Computed values

Task: estimate the HSE06+D3(BJ) result for Ti3Se2S4 (No. 12) (at 1 GPa).
Answer: cell volume per atom 18.4 Å³ per atom

Task: estimate the r²SCAN+D3(BJ) result for TiO2 (No. 227).
Answer: cell volume per atom 24.1 Å³ per atom
Experiment gives TiO2 (P42/mnm) a volume of 10.39 Å³/atom (300 K, diffraction).